Computed values

Crystal & Space group & System & Method & Remark & Theoretical Eg [eV] & experimental value \\
\hline
hexagonal germanium selenide & P63mc, hexagonal & under 2 GPa pressure & revTPSS & - & 0.6 & GeSe (orthorhombic, Pnma) at ambient pressure: band gap = 1.16 eV \\
trigonal YGe2SbTe5 & P3m1, trigonal & - & HSE06@PBE & - & 0.8 & - \\
Ga2Al3As5 & I-4m2 & -0.8% biaxial strain in the (001) plane & r2SCAN+D3(BJ) & - & 1.7 & - \\
trigonal ordered ZnS0.5Se0.5 & P3m1, trigonal & -2.4% equibiaxial strain in (0001) & AM05 & - & 1.5 & - \\
B3 aluminum phosphide & - & +1.2% equibiaxial strain in (110) & GW (G0W0 from PBE) & - & 2.3 & unstrained AlP (zincblende, F-43m): band gap = 2.45 eV (298 K, indirect) \\
hexagonal ordered Sn0.5Ge0.5 & P63mc, hexagonal & under uniaxial strain of -1.2% in the [0001] direction & PW91 & - & 0.0 & - \\
cubic BiNaSe2 & Fd-3m, cubic & - & rev-vdW-DF2 & - & 1.3 & - \\
rhombohedral CsKH6SnO6 & R3, rhombohedral & - & PBE & - & 3.4 & - \\
2H delafossite copper gallium oxide & - & - & GW (G0W0 from PBE) & - & 1.9 & CuGaO2 (phase not stated): optical gap = 3.6 eV (direct absorption edge, at F and L points) \\
orthorhombic silver sulphide & Cmcm, orthorhombic & -2.4% (001) biaxial strain, out-of-plane dimension fixed & HSE06@PBE & - & 2.1 & unstrained Ag2S (P21/c): band gap = 1.1 eV (approximate) \\
monoclinic PtHfS4 & P2/m, monoclinic & +1.6% equibiaxial strain in (100) & LDA & - & 0.5 & - \\
tetragonal Sn3ZrO8 & I-42m, tetragonal & - & PBE0@PBE & - & 4.1 & - \\
monoclinic TiSc2SiO7 & Cm, monoclinic & under uniaxial strain of +1% in the [100] direction & PBEsol & - & 4.1 & - \\
rhombohedral ordered RuGe0.75Si0.25 & R3, rhombohedral & - & PBEsol & doubtful: the gap is so narrow that the bands may be crossed or inverted & 0.1 & - \\
hexagonal MoSSe & P-6m2, hexagonal & - & PBE+D3(BJ) & - & 0.7 & MoSSe (Janus 1H monolayer, P3m1): optical gap = 1.75 eV (monolayer, 77 K, photoluminescence) \\
double perovskite barium yttrium tantalate & Fm-3m, cubic & - & HSE06@PBE & - & 5.2 & band gap = 4.6 eV (powder, diffuse reflectance) \\